Relaxed structures from a DFT study of interstitial Pd in BAs (F-43m)

They can include metastable forms and reference structures, such as a clean host or a free molecule. Learned potentials proposed many of the starting structures, and made any amorphous part.

A periodic cell (As27B27Pd, charge +2, net moment 2 μB), relaxed in DD-RSH-CAM with forces of up to 0.10 eV/Å left:
55
Lattice="-7.1767 0 7.1767 0 7.1767 7.1767 -7.1767 7.1767 0" pbc="T T T"
B -2.376 2.377 0.022
B -4.819 4.817 0.024
B -7.186 7.185 0.022
B -2.386 0.046 2.379
B -4.793 2.409 2.406
B -0.033 2.38 2.381
B -7.168 4.812 2.386
B -2.405 4.787 2.406
B -4.81 7.153 2.387
As -3.599 3.598 3.601
As -5.99 5.983 3.607
As -8.386 8.388 3.608
B -4.819 0.049 4.822
B -7.165 2.382 4.822
B -2.407 2.409 4.798
B -4.792 4.787 4.798
B -0.035 4.814 4.824
B -9.495 4.892 4.825
B -2.379 7.147 4.82
B -7.187 7.186 4.783
B -4.859 9.468 4.832
As -5.986 3.598 5.999
As -8.352 6.019 6.023
As -3.602 5.98 5.998
As -10.774 8.393 6
As -6.024 8.354 6.021
As -8.391 10.774 6.001
B -4.812 2.387 7.183
B -7.187 4.787 7.185
B -2.389 4.81 7.183
B -9.588 7.186 7.185
B -4.788 7.188 7.182
B -7.189 9.585 7.187
As -10.775 10.771 8.302
As -8.382 3.601 8.385
As -10.772 5.983 8.386
As -6.013 6.019 8.36
As -13.165 8.376 8.39
As -8.365 8.357 8.366
As -3.604 8.391 8.383
As -5.994 10.771 8.387
As -8.385 13.171 8.389
B -4.858 4.876 9.52
B -9.525 9.506 9.536
B -7.188 7.186 9.589
As -8.382 5.982 10.775
As -10.76 8.245 10.778
As -5.994 8.39 10.775
As -13.295 10.792 10.773
Pd -10.807 10.807 10.847
As -8.272 10.755 10.775
As -10.788 13.317 10.777
As -8.375 8.369 13.172
As -13.174 13.177 13.172
As -10.78 10.77 13.297

A periodic cell (As27B27Pd, charge +2), relaxed in DD-RSH-CAM with forces of up to 0.21 eV/Å left:
55
Lattice="-7.1767 0 7.1767 0 7.1767 7.1767 -7.1767 7.1767 0" pbc="T T T"
B -2.369 2.363 0.032
B -4.815 4.812 0.052
B -2.357 0.045 2.336
B -0.052 2.348 2.328
B -4.788 2.399 2.41
B -7.153 4.808 2.377
B -2.4 4.787 2.41
B -4.811 7.149 2.372
As -3.595 3.594 3.602
As -5.984 5.983 3.602
As -8.377 8.376 3.61
B -9.398 4.944 4.712
B -4.958 9.376 4.684
B -4.795 0.038 4.806
B -7.173 2.399 4.8
B -2.401 2.401 4.795
B -4.79 4.788 4.795
B -0.039 4.795 4.806
B -7.182 7.182 4.784
B -2.403 7.169 4.799
As -5.986 3.596 5.987
As -3.599 5.983 5.989
As -10.771 8.39 5.993
As -8.39 10.771 5.995
As -8.351 6.011 6.061
As -6.005 8.362 6.059
B -4.799 2.392 7.167
B -7.169 4.78 7.196
B -2.393 4.799 7.169
B -9.589 7.197 7.199
B -4.779 7.171 7.195
B -7.197 9.589 7.2
As -10.771 10.767 8.316
As -8.378 3.603 8.388
As -10.765 5.992 8.401
As -5.993 6 8.395
As -13.16 8.362 8.354
As -8.386 8.386 8.398
As -3.599 8.381 8.391
As -5.993 10.764 8.402
As -8.366 13.157 8.358
B -4.809 4.798 9.485
B -7.189 7.188 9.589
B -9.585 9.583 9.58
As -10.785 8.286 10.744
As -8.293 10.781 10.748
As -8.385 5.992 10.78
As -5.992 8.384 10.78
As -13.345 10.722 10.76
As -10.717 13.341 10.774
Pd -10.994 10.979 11.162
As -13.148 13.147 13.148
As -8.38 8.376 13.15
As -10.748 10.79 13.428
B -7.175 7.171 14.332

A periodic cell (As27B27Pd, charge +2), relaxed in HSE06 with forces of up to 0.31 eV/Å left:
55
Lattice="-7.1767 0 7.1767 0 7.1767 7.1767 -7.1767 7.1767 0" pbc="T T T"
B -2.371 2.365 0.02
B -4.809 4.806 0.044
B -2.358 0.04 2.325
B -0.052 2.343 2.314
B -4.786 2.401 2.406
B -7.16 4.803 2.388
B -2.402 4.785 2.405
B -4.806 7.155 2.383
As -3.595 3.594 3.599
As -5.983 5.982 3.599
As -8.373 8.373 3.616
B -4.8 0.053 4.814
B -7.172 2.395 4.8
B -2.401 2.401 4.791
B -4.789 4.788 4.791
B -0.055 4.8 4.812
B -9.429 4.879 4.799
B -7.175 7.18 4.786
B -2.401 7.171 4.798
B -4.893 9.425 4.762
As -5.983 3.597 5.985
As -3.6 5.983 5.986
As -10.764 8.393 6
As -8.394 10.765 6.001
As -8.332 6.02 6.066
As -6.005 8.351 6.059
B -4.805 2.381 7.154
B -7.167 4.776 7.195
B -2.389 4.803 7.158
B -9.582 7.194 7.201
B -4.778 7.168 7.195
B -7.193 9.584 7.2
As -10.756 10.746 8.281
As -8.384 3.6 8.379
As -10.767 5.991 8.398
As -5.996 6.003 8.403
As -13.157 8.354 8.355
As -8.381 8.383 8.405
As -3.598 8.386 8.382
As -5.991 10.767 8.399
As -8.362 13.152 8.36
B -4.816 4.752 9.402
B -7.187 7.187 9.597
B -9.584 9.581 9.579
As -8.394 5.989 10.778
As -10.786 8.299 10.757
As -5.988 8.392 10.779
As -13.395 10.669 10.818
As -8.302 10.781 10.765
As -10.653 13.397 10.849
Pd -11.086 11.094 11.046
As -13.147 13.145 13.148
As -8.374 8.37 13.153
As -10.748 10.787 13.364
B -7.172 7.165 14.334

A periodic cell (As27B27Pd, charge +2), relaxed in DD-RSH-CAM with forces of up to 0.13 eV/Å left:
55
Lattice="-7.1767 0 7.1767 0 7.1767 7.1767 -7.1767 7.1767 0" pbc="T T T"
B -2.373 2.363 0.023
B -4.799 4.797 0.038
B -0.044 2.356 2.318
B -4.79 2.401 2.409
B -7.168 4.794 2.403
B -2.399 4.789 2.409
B -4.795 7.165 2.399
As -3.595 3.595 3.594
As -5.981 5.982 3.596
As -8.369 8.38 3.623
B -4.801 0.056 4.826
B -7.172 2.388 4.806
B -2.402 2.41 4.797
B -4.788 4.787 4.791
B -0.056 4.806 4.818
B -7.168 7.18 4.792
B -2.398 7.176 4.804
B -4.828 9.475 4.82
B -9.456 4.825 4.856
As -5.984 3.595 5.982
As -3.6 5.982 5.982
As -10.762 8.396 6.005
As -5.996 8.353 6.044
As -8.392 10.772 6.007
As -8.328 6.025 6.056
B -4.81 2.367 7.146
B -7.18 4.772 7.186
B -2.392 4.803 7.159
B -9.58 7.19 7.206
B -4.774 7.172 7.19
B -7.186 9.582 7.201
B -7.171 14.337 7.173
As -10.746 10.721 8.257
As -8.392 3.598 8.375
As -10.769 5.986 8.395
As -6.01 6.014 8.377
As -13.152 8.354 8.364
As -8.372 8.376 8.4
As -3.599 8.389 8.383
As -5.989 10.771 8.396
As -8.365 13.143 8.37
B -4.901 4.662 9.284
B -2.37 7.208 9.507
B -7.183 7.181 9.604
B -9.577 9.571 9.581
As -8.394 5.991 10.781
As -10.776 8.325 10.769
As -5.984 8.389 10.781
As -8.32 10.769 10.775
As -13.396 10.651 10.856
Pd -11.14 11.215 10.912
As -10.588 13.441 10.93
As -8.368 8.363 13.162
As -13.146 13.143 13.158
As -10.75 10.769 13.308
